First-principles data

1. Zr2MnIr2RhAl2 (P-4m2, tetragonal): r2SCAN heat of formation -0.8 eV/atom
2. In4Al2SbAs5 (P3m1): PBEsol shear modulus (VRH average) 26.16 GPa, Young's modulus (Voigt–Reuss–Hill average) 68.00 GPa, elastic constant C11 91.84 GPa, elastic constant C12 41.35 GPa, elastic constant C13 32.50 GPa, elastic constant C33 113.7 GPa
3. Sr3ZnSb2O9 (P-3m1, trigonal): LDA directionally averaged hole effective mass (harmonic mean) 1.048 m_0
4. VPtSe2Te2 (Cm), spins parallel: r2SCAN+D3(BJ) electronic density of states near the Fermi level (within about 0.4 eV) 0.333 states/eV per atom, near-E_F spin polarization 33.08 %, max. atomic spin moment m_s 1.200 μ_B
5. Sc2SiSe (R-3m, rhombohedral), ε_[11-20] = -1.5%, uniaxial: HSE06 electronic density of states near the Fermi level (within about 0.2 eV) 0.142 states/eV per atom
6. Y2AuPd3 (P4mm, tetragonal): PBEsol volume per atom 19 Å³/atom
7. BaCaIr3Rh (R-3m, rhombohedral): r2SCAN density 12.40 g/cm³, nearest-neighbor distance averaged over all atoms 2.859 Å, a-axis length 5.389 Å, cell parameter along the c axis 27.38 Å, average Ba-site bond length (16 nearest neighbors) 3.240 Å
8. Ba4Ge2N4Br2ICl (P1, triclinic): TASK calculated direct band gap 4.355 eV
9. IrNiPd4 (Amm2, orthorhombic), (001) biaxial strain, ε = -0.75%: PBEsol a-axis length 4.410 Å, unit-cell edge length b 2.679 Å, cell parameter along the c axis 14.02 Å, density 13.56 g/cm³, nearest-neighbor distance averaged over all atoms 2.661 Å, minimum distance from Ir to its nearest neighbors 2.679 Å
10. Mo2IrO6 (P-3m1), at 5 GPa: r2SCAN+SOC (remark: not the ground state) calculated energy band gap 0.0 eV
11. L10 AuCu, (100) biaxial strain, ε = -4.5%: r2SCAN (remark: doubtful) strain energy 13.45 meV/atom
12. Ga2SbAs (Cm): PET-OMat-S (machine-learned potential) volume per atom 27 Å³/atom
13. Ti12FeCo3 (C2/m, monoclinic), (001) in-plane biaxial strain of -3%, no out-of-plane cell relaxation: PET-OMat-S (machine-learned potential) strain energy 26.43 meV/atom, half-trace of the in-plane stress tensor (compression negative) -10.05 GPa
14. Ti2Co3NiSiGe3 (P1, triclinic), ε_[100] = +1%, uniaxial: PBEsol volume per atom 13 Å³/atom
15. C14H8Te2 (P2_1/c, monoclinic): PBEsol+D3(BJ) average electron effective mass 1.82 m_0
16. In2Si2O7 (C2/m): PBEsol volume per atom 12 Å³/atom [experiment: volume = 11.89 Å³/atom (300 K, diffraction)]